First-principles data

PBEsol run on tetragonal BaGaO₂F (P4/mmm, No. 123) finished: mean atomic volume = 13 Å³ per atom
PET-OMat-S (machine-learned potential) run on orthorhombic Pd₂GeSi (Pmn2₁, No. 31) finished: mean atomic volume = 16 Å³ per atom
SevenNet-0 (machine-learned potential) run on monoclinic BiSc₂SbSe₂Te₄ (Pm, No. 6) finished: mean atomic volume = 34 Å³ per atom
PET-OMat-S (machine-learned potential) run on orthorhombic FeB (iron boride) (Cmcm, No. 63) finished: mean atomic volume = 8 Å³ per atom; vs experiment: FeB (Pnma): volume 8.23 Å³/atom (300 K, diffraction)
PBE run on zinc-blende AlP (F4̄3m, No. 216) finished: mean atomic volume = 21 Å³ per atom
PBE run on rhombohedral CsSnBr₃ (cesium tin bromide) (R3̄m, No. 166) finished: mean atomic volume = 41 Å³ per atom
PET-MAD-S 1.6+D3(BJ) (machine-learned potential) run on trigonal PbGeC₂ (P3m1, No. 156) finished: mean atomic volume = 15 Å³ per atom
MACE-MPA-0 (machine-learned potential) run on cubic LaO (lanthanum oxide) (F4̄3m, No. 216) finished: mean atomic volume = 22 Å³ per atom
PBE run on cubic Al₄MgZnO₈ (aluminum magnesium zinc oxide) (F4̄3m, No. 216) finished: mean atomic volume = 10 Å³ per atom
MACE-MPA-0 (machine-learned potential) run on AlGaSb2 (Pmn21) finished: mean atomic volume = 30 Å³ per atom
PBEsol run on chalcopyrite CuInSe₂ finished: mean atomic volume = 24 Å³ per atom; vs experiment: volume 24.26 Å³/atom (diffraction)
MACE-MPA-0 (machine-learned potential) run on tetragonal intermetallic MnFePtNi₉ (P4mm, No. 99) finished: mean atomic volume = 12 Å³ per atom
PBEsol run on monoclinic Al₄P₃As (Cm, No. 8) finished: mean atomic volume = 21 Å³ per atom
PBE run on LaRhSn (P-62m) finished: mean atomic volume = 24 Å³ per atom
PBEsol run on tetragonal CaTiO₃ finished: mean atomic volume = 11 Å³ per atom; vs experiment: volume 11.76 Å³/atom (298 K, diffraction)
Buckingham (force field) run on rutile TiO₂ (P4₂/mnm, No. 136) finished: mean atomic volume = 10 Å³ per atom; vs experiment: volume 10.41 Å³/atom (diffraction)
PW91 run on hexagonal intermetallic Cu₃Ga (P6₃/mmc, No. 194) finished: mean atomic volume = 13 Å³ per atom
PBEsol run on monoclinic In₃Al₂P₃As₂ (Cm, No. 8) finished: mean atomic volume = 25 Å³ per atom
PBE+D3(BJ) run on monoclinic MoSeTe (P2₁/m, No. 11) finished: mean atomic volume = 22 Å³ per atom
PET-OMat-S+D3(BJ) (machine-learned potential) run on monoclinic ZrSnN₂Cl₂ (C2/m, No. 12) finished: mean atomic volume = 17 Å³ per atom
PET-MAD-S 1.6 (machine-learned potential) run on cubic Hf₄C₃N (Pm3̄m, No. 221) finished: mean atomic volume = 12 Å³ per atom
PET-OMat-S (machine-learned potential) run on tetragonal BaCuNiAs₂ (barium copper nickel arsenide) (I4̄m2, No. 119) finished: mean atomic volume = 21 Å³ per atom
PBE run on trigonal Cd₂HgS₂Se (P3m1, No. 156) finished: mean atomic volume = 28 Å³ per atom
r²SCAN run on Al (Fm-3m) finished: mean atomic volume = 16 Å³ per atom; vs experiment: volume 16.41 Å³/atom (diffraction)